{"compound": "tetragonal lanthanum oxyfluoride", "space_group": "P4/nmm", "method": "PBEsol+U", "volume per atom [A^3/atom]": 16, "experiment": "volume 16.32 Å³/atom (diffraction)"}
{"compound": "CCl3F3Sn", "space_group": "C2/m", "method": "HSE06+D3", "volume per atom [A^3/atom]": 25}
{"compound": "NdSBr", "space_group": "P4/nmm", "method": "DFT (PBEsol)", "volume per atom [A^3/atom]": 24, "experiment": "NdSBr (P21/c): volume 27.81 Å³/atom (diffraction)"}
{"compound": "CrIr2Ge", "space_group": "Fm-3m", "method": "WC", "volume per atom [A^3/atom]": 14}
{"compound": "LiHg2GaTe4", "space_group": "I-42m", "method": "DFT (PBEsol)", "volume per atom [A^3/atom]": 32}
{"compound": "HfSSe", "space_group": "P63mc", "system": "-0.75% uniaxial strain parallel to [1-100]", "method": "rev-vdW-DF2", "volume per atom [A^3/atom]": 24}
{"compound": "magnesium acetylide", "space_group": "P42/mnm", "system": "-0.75% (110) biaxial strain", "method": "DFT (PBEsol)", "volume per atom [A^3/atom]": 12}
{"compound": "IrCuN4", "space_group": "Cmmm", "method": "DFT (PBEsol)", "volume per atom [A^3/atom]": 10}
{"compound": "Ca2SnPbAsP", "space_group": "P4mm", "system": "+1% (001) biaxial strain", "method": "DFT (PBEsol)", "volume per atom [A^3/atom]": 27}
{"compound": "Pb4SbAsBr2", "space_group": "I-4m2", "system": "+3% (001) biaxial strain", "method": "PET-OMAD-S (machine-learned potential)", "volume per atom [A^3/atom]": 33}
{"compound": "MgCdSe2", "space_group": "I-42d", "method": "DFT (PBEsol)", "volume per atom [A^3/atom]": 27}
{"compound": "La4PTe3", "space_group": "I4/mmm", "method": "PET-OMat-S (machine-learned potential)", "volume per atom [A^3/atom]": 33}
{"compound": "Pd2Se3", "space_group": "R-3m", "method": "r2SCAN+rVV10", "volume per atom [A^3/atom]": 19}
{"compound": "vanadium disilicide", "space_group": "I4/mmm", "method": "DFT (PBEsol)", "volume per atom [A^3/atom]": 13, "experiment": "VSi2 (P6422): volume 12.82 Å³/atom (diffraction)"}
{"compound": "Nb8Ru", "space_group": "I4/mmm", "method": "PET-MAD-S 1.6 (machine-learned potential)", "volume per atom [A^3/atom]": 18}
{"compound": "CrNbCN", "space_group": "P4/mmm", "system": "+0.8% biaxial strain in the (001) plane", "method": "DFT (PBEsol)", "volume per atom [A^3/atom]": 10}